Within HSE06+D3(BJ), Ti2N2BrI in Pmm2 is found to have a theoretical smallest direct gap of 0.690 eV.
Within EV93, Ga5Al3As8 in R3m (+1% uniaxial strain along [11-20]) is found to have a hole mass (harmonic mean over directions) of 0.205 m_e.
Within HSE06, CuLi3F6 in R3 (remark: doubtful) is found to have a mean electron mass of 6.75 m_e.
Within r²SCAN, Ni4Co3Fe in Immm (+0.8% isotropic strain within the (100) plane) is found to have a lattice constant a of 3.448 Å, a lattice constant b of 3.586 Å, a lattice constant c of 14.01 Å, a density of 8.958 g/cm³, a mean distance to the nearest neighbour of 2.448 Å and a shortest distance from Co to its first shell of neighbours of 2.441 Å.
Tl2Ag2SeS in I-4m2 was studied in MACE-MPA-0 (machine-learned potential), where its volume equals 26 Å³/atom.
Bi2Al2Au5Co in P3m1 (at the lattice parameters of CoAu5In2Bi2) was studied in mBEEF, where its theoretical band gap equals 0.0 eV.
Ga3Cd in Cmmm (-2% uniaxial strain parallel to [010]) was studied in SevenNet-0 (machine-learned potential), where its energy relative to the unstrained cell equals 0.030 meV/atom and its uniaxial stress, positive in tension equals -0.020 GPa.
Within HSE06, MoNb4Ti in F-43m is found to have a density of states within about 0.2 eV of the Fermi level of 0.856 states/eV per atom, a shear modulus (Hill average) of 40.99 GPa, a Young's modulus (Hill average) of 114.3 GPa, an elastic constant C11 of 249.1 GPa, an elastic constant C12 of 147.2 GPa and an elastic constant C44 of 35.42 GPa.
Within HSE06+BSE, AgCa2LiCl6 in R3 (under an applied pressure of 1 GPa) is found to have a binding energy of the lowest direct exciton of 1.351 eV, a reflectance at 589 nm of 9.220 % and a refractive index at 589 nm of 1.872.
As measured, BaMgF4 (Cmc21) has an optical gap of 9.5 eV (absorption onset from transmission and excitation spectra). Within r²SCAN, BaMgF4 in Cmcm is found to have a theoretical band gap of 8.2 eV.
TaNi2 in Fd-3m was studied in mBEEF, where its theoretical band gap equals 0.0 eV.
Within rSCAN, Al3Mo2 in I4/mmm (+2.4% isotropic strain within the (001) plane) is found to have a density of states within about 0.2 eV of the Fermi level of 0.451 states/eV per atom.
Within PET-OMat-S (machine-learned potential), Ni5CoFe4Mn2 in Pmm2 (+0.5% uniaxial strain parallel to [010]) is found to have a volume of 11 Å³/atom.
Within r²SCAN, GaIn5P4Sb2 in Pmm2 (+0.8% isotropic strain within the (010) plane) (remark: doubtful: the gap is so narrow that the bands may be crossed or inverted) is found to have a theoretical smallest direct gap of 0.112 eV.
Al2NiSc in Cmcm was studied in revTPSS, where its theoretical band gap equals 0.0 eV.
Within DD-RSH-CAM, C30H32N2O2 in P-1 (under an applied pressure of 3 GPa) is found to have a theoretical band gap of 1.9 eV.
Within HSE06, SnMg2GeP4 in I-4 is found to have an energy of formation of -0.4 eV/atom.
MoCu in R-3m was studied in optB88-vdW (remark: doubtful: it includes the strain energy of another functional's geometry), where its energy relative to the Pmma structure equals 101.0 meV/atom.
Mn3Nb2V in I4/mmm was studied in MACE-MPA-0 (machine-learned potential), where its elastic constant C44 equals 58.47 GPa, its Poisson's ratio (Hill average) equals 0.354, its longitudinal speed of sound in a polycrystal equals 6.477 km/s, its transverse speed of sound in a polycrystal equals 3.082 km/s and its elastic Debye temperature equals 431.6 K.
Fe6CoNi5 in P2/m (at 6 GPa) was studied in PBEsol, where its volume equals 10 Å³/atom.
Within PBEsol, Fe6Mn5Ni in Immm (remark: doubtful) is found to have a theoretical band gap of 0.0 eV.
Pd3PtGe2 in P-6m2 was studied in PBEsol, where its density of states within about 0.2 eV of the Fermi level equals 0.493 states/eV per atom.
Within MS1, MoCo2Ni in P4/mmm is found to have a mean Fermi velocity of 2.129 10⁵ m/s.
Zn4SnS3Se2 in Imm2 was studied in WC, where its hole mass (harmonic mean over directions) equals 1.260 m_e.